First-principles data

With r²SCAN, we obtain for AuCoAs (gold cobalt arsenide) (space group P$\bar{6}$2m) (at 5 gigapascals) a calculated energy gap of 0.0 eV.
Calculations on Ni3Zn2Al (space group P4/mmm) (-2.4% uniaxial strain along [110]) with PBE yield a length of lattice vector a of 2.731 Å, a cell parameter along the c axis of 9.728 Å, a theoretical density of 7.642 g/cc, an avg. NN distance r$_{NN}$ of 2.495 Å, a shortest Al–neighbor distance in the first coordination shell of 2.471 Å and a longest Al–X distance (X = first-shell neighbor) of 2.731 Å.
With PBE+D3(BJ), we obtain for Ga4Te2SeS (space group P3m1) (-2.4% biaxial strain in the (0001) plane) a strain perpendicular to the (0001) plane of 1.769 %.
With LDA (VWN), we obtain for Mn$_{2}$FeCo intermetallic (space group P4/mmm) (-1% uniaxial strain parallel to [001]) a net magnetization of 1.7 Bohr magnetons per atom.
Calculations on Cs4SeS4 (space group P-43m) (+1.5% biaxial strain in the (111) plane) with HSE06@PBE yield a calculated energy gap of 2.0 eV.
Calculations on SnGe$_{3}$Si$_{2}$N$_{8}$ (space group Imm2) ((001)-plane biaxial strain: +2%, cell clamped out of plane) with PBE (remark: doubtful) yield a direction-averaged hole mass m$_{h}$ (harmonic mean) of 0.942 mₑ.
With PBEsol, we obtain for Al$_{3}$P$_{2}$As (space group P$\bar{3}$m1) (biaxially strained by +2% in the (0001) plane) an electronic density of states near the Fermi level (within about 0.2 eV) of 0.335 states/eV per atom, an E$_{strained}$ − E$_{unstrained}$ of 6.447 meV atom⁻¹ and a mean biaxial stress (tension positive) of 3.056 GPa.
Calculations on lanthanum disulfide (LaS$_{2}$) (space group P4/nmm) (in the ErS$_{2}$ lattice) with r²SCAN yield an electronic density of states near the Fermi level (within about 0.2 eV) of 0.153 states/eV per atom.
With LDA, we obtain for SnZrGe2Se8 (space group Pmm2) (at 4 GPa) an electronic density of states near the Fermi level (within about 0.4 eV) of 0.447 states/eV per atom.
With LDA, we obtain for NbW$_{2}$CN$_{2}$ (space group P$\bar{6}$m2) (-2.4% uniaxial strain parallel to [0001]) a volume per atom of 10 A^3/atom.
Calculations on WNiAl$_{2}$ intermetallic (space group Fm$\bar{3}$m) with MACE-MPA-0 (machine-learned potential) yield a minimum optical phonon frequency ω$_{min}$ at the Γ point (imaginary modes negative) of 157.5 cm^-1.
Calculations on SnGe$_{3}$ (tin germanide) (space group R3m) with GFN1-xTB (tight binding) yield a volume per atom of 26 A^3/atom.
With PBE, we obtain for tetragonal Pd2 Pr1 Sb2 (space group I4/mmm) (at the lattice parameters of PrNi2Sb2) an electron spin polarization in an energy window around E$_{F}$ of 82.19 % and a largest atomic spin magnetic moment of 2.203 μB.
Calculations on ZrTaSi (zirconium tantalum silicide) (space group Pnma) with MACE-MPA-0 (machine-learned potential) (remark: without LO-TO splitting) yield a highest optical phonon frequency at Γ of 356 cm^-1.
Calculations on TiSiC$_{2}$ (space group R3m) ((0001)-plane biaxial strain: +1.5%, cell clamped out of plane) with PBEsol yield an E$_{strained}$ − E$_{unstrained}$ of 7.152 meV atom⁻¹ and a mean biaxial stress (tension positive) of 6.471 GPa.
Calculations on a sheet of copper aluminum ditelluride (CuAlTe$_{2}$) (+3% in-plane uniaxial strain perpendicular to the shortest lattice vector) with PET-MAD-S 1.6 (machine-learned potential) yield an E$_{strained}$ − E$_{unstrained}$ of 5.133 meV atom⁻¹ and a uniaxial stress (tension positive) of 1.336 N/m.
With GW (G0W0@PBE), we obtain for wurtzite tin carbide a calculated direct band gap of 1.339 eV.
Calculations on germanium nitride (Ge$_{3}$N$_{4}$) (space group P31c) with LDA yield a direction-averaged hole mass m$_{h}$ (harmonic mean) of 1.389 mₑ.
With rigid-ion Morse (force field), we obtain for Mg3Zn5O8 (space group Imm2) (-0.75% biaxial strain in the (010) plane) an E$_{strained}$ − E$_{unstrained}$ of 0.906 meV atom⁻¹ and a mean biaxial stress (tension positive) of -1.583 GPa.
Calculations on β-NaFeO2-type zinc germanium nitride (+1.5% shear deformation between [001] and [010]) with PBEsol yield an avg. NN distance r$_{NN}$ of 1.899 Å, a shortest N–neighbor distance in the first coordination shell of 1.854 Å and a longest N–X distance (X = first-shell neighbor) of 2.038 Å.
With PBE0@PBE, we obtain for BaCdS2 (space group R-3m) (at 6 GPa) a calculated direct band gap of 3.790 eV.
Calculations on Si$_{4}$Ge$_{3}$Sn (space group Pm) ((001)-plane biaxial strain: +2%, cell clamped out of plane) with PBEsol (remark: doubtful) yield an E$_{strained}$ − E$_{unstrained}$ of 9.802 meV atom⁻¹.
Calculations on gray tin (tin) with r²SCAN yield a Voigt–Reuss–Hill shear modulus of 25.31 GPa, an E$_{Hill}$ of 63.59 GPa, an elastic constant C$_{11}$ of 67.40 GPa, an elastic constant C$_{12}$ of 31.54 GPa, an elastic constant C$_{44}$ of 31.88 GPa and a VRH Poisson's ratio of 0.256. Experiment gives it a C11 of 70 GPa (inelastic neutron scattering data), a C12 of 29.3 GPa (semiconducting form) and a C44 of 36.2 GPa (gray tin, 300 K). Experiment gives Sn (I41/amd) a shear modulus of 18.4 GPa (cast) and a Poisson's ratio of 0.36. Experiment gives Sn (tetragonal (white tin), I41/amd) a Young's modulus of 53 GPa.
With CHGNet 0.3.0 (machine-learned potential), we obtain for Pt$_{2}$Pd$_{2}$GeSi$_{3}$ (space group Pm) a volume per atom of 16 A^3/atom.